With DFT (r2SCAN), we obtain for Zn$_{3}$Cd$_{2}$SSe$_{4}$ in #160 (biaxially strained by -3% in the (11$\bar{2}$0) plane) (remark: without LO-TO splitting) a highest zone-center phonon of 332 cm-1. With WC, we obtain for Cr$_{2}$LuSi$_{2}$ in #139 a magnetic moment of 0.0 μB/atom. With r2SCAN+rVV10, we obtain for orthorhombic tin selenide in #62 (ε_[100] = -0.8%, uniaxial) an energy relative to the unstrained cell of 0.249 meV/atom and a uniaxial stress, positive in tension of -0.368 GPa. With hybrid DFT (HSE06), we obtain for AgRb$_{3}$Br$_{2}$ in #139 a calculated smallest direct gap of 2.195 eV. Calculations on Zn$_{2}$Mg$_{2}$S$_{3}$Se in #6 (uniaxial [010] strain of +1.6%, laterally clamped) with DFT (PBEsol) yield a lowest optical phonon at the zone centre (negative if imaginary) of 64.37 cm⁻¹, a mean electronic relative permittivity of 5.261 and a long-wavelength refractive index (mean over directions) of 2.294. With DFT (PBEsol), we obtain for GaFe$_{2}$Ti in #225 a magnetic moment of 0.2 μB/atom. With HSE06+D3(BJ), we obtain for LaIBr$_{2}$ in #36 (ε_[100] = -1%, uniaxial) (remark: without LO-TO splitting) a highest zone-center phonon of 172 cm-1. Calculations on Al$_{5}$CuLa in #123 with DFT-LDA yield a density of states within about 0.2 eV of the Fermi level of 0.376 states/eV per atom. With PET-OMat-S (machine-learned potential), we obtain for cesium hexafluoroosmate(V) in #148 (uniaxial [1$\bar{1}$00] strain of +3%, laterally clamped) (remark: without LO-TO splitting) a highest zone-center phonon of 621 cm-1. With GAM, we obtain for Sn$_{4}$GeSe$_{6}$ in #12 a density of states within about 0.4 eV of the Fermi level of 0.427 states/eV per atom. With DFT (r2SCAN), we obtain for TaNb5 in Cmmm a volume of 18 Å³/atom. With DFT (r2SCAN), we obtain for AlGaBN$_{3}$ in #44 a volume of 9 Å³/atom. With DFT (r2SCAN), we obtain for coesite (silica) (biaxially strained by +2.4% in the (100) plane) a calculated smallest direct gap of 6.313 eV. Experimentally, unstrained SiO2 (P42/mnm) has an optical gap of 8.75 eV (single crystal, 290 K, optical absorption threshold). Calculations on AuCu2Zn in I-4m2 with DFT (PBEsol) yield a resistivity times mean free path, ρλ (mean over directions) of 7.737 10⁻¹⁶ Ω m², a resistivity times mean free path, ρλ (in the basal plane) of 8.152 10⁻¹⁶ Ω m², a resistivity times mean free path, ρλ (along c) of 7.021 10⁻¹⁶ Ω m², a Poisson's ratio (Hill average) of 0.383, a longitudinal speed of sound in a polycrystal of 4.143 km/s and a transverse speed of sound in a polycrystal of 1.801 km/s. With DFT (PBEsol), we obtain for NbTi$_{3}$C$_{2}$N$_{2}$ in #25 (remark: without LO-TO splitting) a highest zone-center phonon of 587 cm-1. Calculations on Bi$_{3}$Ca$_{6}$IBr$_{2}$ in #12 with DFT (r2SCAN) yield a density of 4.689 g/cm³, a mean distance to the nearest neighbour of 3.164 Å, a lattice constant a of 8.045 Å, a lattice constant b of 13.92 Å, a lattice constant c of 7.778 Å and a β of the conventional cell of 110.2 °. With DFT (PBEsol), we obtain for CuCsS in #63 a formation energy of -0.8 eV/atom. Calculations on Hg$_{2}$GeO$_{4}$ in #70 with hybrid DFT (HSE06) yield a calculated band gap of 2.5 eV. Calculations on BaSr3Mg2SbAs3 in Cm with DFT (PBEsol) yield a bulk modulus of 39 GPa. With optB88-vdW, we obtain for Tl2SnPbSe3 in Cm (on the lattice of Tl2SnPbS3) a density of states within about 0.2 eV of the Fermi level of 0.033 states/eV per atom. With MACE-MPA-0 (machine-learned potential), we obtain for Na3InP2 in Ibam a volume of 26 Å³/atom. When Na3InP2 (P21/c) is measured, the volume is 22.15 Å³/atom (diffraction). With PET-OMAD-S (machine-learned potential), we obtain for WLuO$_{4}$ in #13 (pressurized to 5 GPa) a volume of 12 Å³/atom. Calculations on γ-InSe in R3m (at 3 GPa) with rev-vdW-DF2 yield a lowest optical phonon at the zone centre (negative if imaginary) of 40.01 cm⁻¹. With DFT (r2SCAN), we obtain for Al$_{4}$Cu$_{2}$Ru in #139 a volume of 14 Å³/atom.